Calculated properties

AsGaIn$_2$Sb$_2$ (space group P3m1) (at p = 6 GPa) was studied in LDA, where its cell volume per atom equals 27 Å3/atom.

CNb$_2$Sn MAX phase (space group P6$_3$/mmc) was studied in PET-MAD-S 1.6 (machine-learned potential), where its cell volume per atom equals 16 Å3/atom.

NiSi$_4$Ti (space group R-3m) (uniaxial [11-20] strain of +0.5%) was studied in LDA, where its cell volume per atom equals 14 Å3/atom.

Within PBE, Br$_2$PPb$_2$Rb (space group P-6m2) (+2% (0001) biaxial strain) is found to have a cell volume per atom of 34 Å3/atom.

C$_2$SiTaTi$_2$ (space group P6$_3$mc) was studied in MACE-MPA-0 (machine-learned potential), where its cell volume per atom equals 12 Å3/atom.

In the lab, BN (F-43m) shows a volume of 5.91 Å³/atom (diffraction). wurtzite BN was studied in PET-OMat-S (machine-learned potential), where its cell volume per atom equals 6 Å3/atom.

rock-salt CHf (space group Fm-3m) (at p = 3 GPa) was studied in PBEsol, where its cell volume per atom equals 12 Å3/atom.

Within MACE-MPA-0 (machine-learned potential), CdZn5S5Se (space group P3m1) (+1% biaxial strain in the (11-20) plane) is found to have a cell volume per atom of 22 Å3/atom.

Within PBE, HfZr3O8 (space group P-4m2) (+2.4% uniaxial strain along [001]) is found to have a cell volume per atom of 12 Å3/atom.

In experiments on KCrS2 (R-3m), the volume is 19.99 Å³/atom (diffraction). Within PBE, KCrS2 (space group R-3m) is found to have a cell volume per atom of 21 Å3/atom.

NNbTa (space group P3m1) was studied in PET-OMat-S (machine-learned potential), where its cell volume per atom equals 14 Å3/atom.

Within SevenNet-l3i5 (machine-learned potential), CoNi3Si4 (space group Pm) (at 4 GPa) is found to have a cell volume per atom of 12 Å3/atom.